Benchmark for C8H9I3O2Te (P-1)

Volume. Calculations give 15.11 Å³/atom with r2SCAN+rVV10. Measurements give 15.50 Å³/atom (293 K, diffraction).